We ran HSE06 on CsRb₃RhO₄ (Cm) and found that its calculated bandgap energy is 2.5 eV.
When the (010) facet of CaMgF₄ (C2/c) (d_slab = 10.8 Å) is calculated with HSE06, the calculated bandgap energy is 8.8 eV.
We ran HSE06 on the (110) facet of HfZrRuRh (F-43m) (d_slab = 9.1 Å) and found that its calculated bandgap energy is 0.0 eV.
When a (010) slab of Sc₃In₂Se₆ (~12 Å thick, indexed on the ordered crystal's axes, outermost In replaced by Al) is calculated with HSE06, the calculated bandgap energy is 0.0 eV.
When a (0001) film of Pt3Ag2 (about 12 Å thick, with Ni for the outermost Pt) is calculated with PBEsol+SOC, the calculated bandgap energy is 0.0 eV.
We ran HISS on VO₂ (C2/m) (remark: doubtful) and found that its calculated bandgap energy is 1.8 eV. In the lab, VO2 (P21/c) shows a band gap of 0.6 eV.
We ran r²SCAN on the (10-10) facet of Ca₂RuGa₃ (P6₃/mmc) (d_slab = 14.2 Å) and found that its calculated bandgap energy is 0.0 eV.
We ran r²SCAN on the (001) facet of Sr₃Pd₂Ge₄ (C2/m) (d_slab = 17.5 Å) and found that its calculated bandgap energy is 0.0 eV.
When the (110) facet of LaY₄Au₅ (P4/mmm) (d_slab = 7.5 Å) is calculated with PBEsol, the calculated bandgap energy is 0.0 eV.
When Ba₃Ti₂O₇ (I4/mmm) is calculated with GW (G0W0 from r2SCAN), the calculated bandgap energy is 3.5 eV.
When BaInGe (P3m1) is calculated with HSE06, the calculated bandgap energy is 0.0 eV.
We ran r2SCAN+SOC on the (100) surface of Au3Ag8 (C2/m) (13.1 Å film) and found that its calculated bandgap energy is 0.0 eV.
When GaAl₄As₂Sb₃ (Cm) is calculated with r2SCAN+rVV10, the calculated bandgap energy is 1.0 eV.
We ran LDA+SOC on CaFe₂SiP (I4mm) and found that its calculated bandgap energy is 0.0 eV.
When the (001) surface of Pb2SSe (I41/amd) (9.0 Å film) is calculated with HSE06, the calculated bandgap energy is 1.2 eV. When bulk PbS0.5Se0.5 (alloy, Fm-3m) is measured, the band gap is 0.33 eV (300 K).
When the (10-11) facet of Co₃Al₄ (R-3m) (d_slab = 6.8 Å) is calculated with PBEsol, the calculated bandgap energy is 0.0 eV.
We ran PBEsol on a (010) slab of InAuZrTe₃ (~8 Å thick, indexed on the ordered crystal's axes, outermost In replaced by Tl) and found that its calculated bandgap energy is 0.0 eV.
When the (10-10) facet of ScCuIn (P-62m) (d_slab = 19.0 Å) is calculated with PBEsol, the calculated bandgap energy is 0.0 eV.
We ran LDA on InGaSTe (R3m) and found that its calculated bandgap energy is 0.5 eV.
We ran HSE06 on BaTiAsPO₈ (P3) and found that its calculated bandgap energy is 4.5 eV.
When the (101) facet of PtCu₄ (I4/mmm) (d_slab = 10.8 Å) is calculated with HSE06, the calculated bandgap energy is 0.0 eV.
We ran HSE06 on the (11-20) facet of CsRbZn₂P₂ (P-3m1) (d_slab = 6.1 Å) and found that its calculated bandgap energy is 1.7 eV.
When Mn₄Fe₂PbSi (P-4m2) is calculated with PBEsol (remark: doubtful), the calculated bandgap energy is 0.0 eV.
When RbCdSbBr₆ (P312) is calculated with DD-r2SCANH, the calculated bandgap energy is 4.8 eV.
When Al₅Ga₃P₄As₄ (Cm) is calculated with HSEsol, the calculated bandgap energy is 1.0 eV.
When MgZn3S2Se2 (Pm) is calculated with GW (G0W0 from r2SCAN), the calculated bandgap energy is 3.3 eV.
We ran HISS+SOC on the (11-20) surface of InAsF6 (R-3) (15.2 Å film) and found that its calculated bandgap energy is 5.3 eV.
We ran MS1 on the (100) surface of TlGaSe2 (I4/mcm) (11.9 Å film) and found that its calculated bandgap energy is 0.9 eV. In the lab, bulk TlGaSe2 (monoclinic, C2/c) shows a band gap of 1.95 eV (indirect).
When the (100) facet of Pb₂CdS₃ (Imm2) (d_slab = 6.3 Å) is calculated with PBEsol, the calculated bandgap energy is 0.0 eV.
We ran HSE06 on the (10-10) facet of Sc₄Zn₃Si (R-3m) (d_slab = 6.7 Å) and found that its calculated bandgap energy is 0.0 eV.
We ran LDA on the (100) surface of IrGe (Pnma) (11.1 Å film) and found that its calculated bandgap energy is 0.0 eV. Measurements on bulk IrGe (Pnma) find a band gap of 0 eV (a metal, no gap).
When a (100) film of SrTeO4 (about 8 Å thick, with Se for the outermost O) is calculated with HSE06, the calculated bandgap energy is 1.9 eV.